{"compound": "2H delafossite copper gallium oxide", "method": "DFT-PBE", "remark": "doubtful", "directional harmonic mean hole mass ⟨1/m_h*⟩⁻¹ [m0]": 3.594}
{"compound": "NiO (nickel oxide)", "space_group": "Fm-3m, cubic", "method": "r2SCAN+rVV10", "remark": "not the ground state; doubtful: it includes the strain energy of another functional's geometry", "enthalpy of formation [eV per atom]": -1.1, "experimental value": "formation enthalpy -239.7 kJ/mol (298.15 K)"}
{"compound": "CsCl-type MgSc", "system": "started as Pmma", "method": "DFT-PBEsol", "mass density [g/cm³]": 2.541, "average nearest-neighbour interatomic distance [Å]": 3.086, "lattice parameter a [Å]": 3.564, "minimum distance from Sc to any other atom [Å]": 3.086, "experimental value": "a = 3.597 Å (experiment quoted from Pearson's Handbook)"}
{"compound": "Ti₂Ta₃C₅", "space_group": "C2/m, monoclinic", "method": "revTPSS", "DOS within ~0.2 eV of E_F [states/eV per atom]": 0.300}
{"compound": "Ni (nickel)", "space_group": "Fm-3m, cubic", "method": "DFT (r2SCAN)", "DOS within ~0.2 eV of E_F [states/eV per atom]": 1.263, "average v_F [10⁵ m/s]": 3.464, "spin polarization near E_F [%]": -77.60, "max. atomic spin moment m_s [μ_B]": 0.758, "experimental value": "ordered moment 0.6 μB (fcc, for Ni, 0 K, neutron diffraction)"}
{"compound": "HfZr₃N₄", "space_group": "Cmmm, orthorhombic", "system": "+0.8% biaxial strain in the (010) plane", "method": "DFT-PBE", "maximum first-shell Zr–neighbour separation r_max [Å]": 2.347, "strain along the (010) plane normal [%]": -0.306}
{"compound": "PbCr₂GeO₆", "space_group": "P4mm, tetragonal", "system": "on the lattice of PbTi2GeO6", "method": "rev-vdW-DF2", "magnetic moment [Bohr magnetons per atom]": 0.4}
{"compound": "Cu₃Fe₃SSe₅", "space_group": "P3m1, trigonal", "system": "+3% biaxial strain in the (0001) plane", "method": "DFT (LDA)", "DOS within ~0.4 eV of E_F [states/eV per atom]": 0.798, "spin polarization near E_F [%]": -30.10, "max. atomic spin moment m_s [μ_B]": 3.029}
{"compound": "MnCl2", "space_group": "C2/m", "method": "rev-vdW-DF2", "volume per atom [Å^3/atom]": 22}
{"compound": "Al₂GaP₂As", "space_group": "Cm, monoclinic", "method": "PET-OMat-S (machine-learned potential)", "enthalpy of formation [eV per atom]": -0.5}
{"compound": "CuSnSb₂", "space_group": "R3m, rhombohedral", "method": "PET-OMat-S (machine-learned potential)", "frequency of the lowest Γ-point optical mode (negative values denote imaginary frequencies) [cm^-1]": 33.79}
{"compound": "MoCoCuAl₆", "space_group": "I4mm, tetragonal", "method": "PET-OMat-S (machine-learned potential)", "B_0 [GPa]": 101}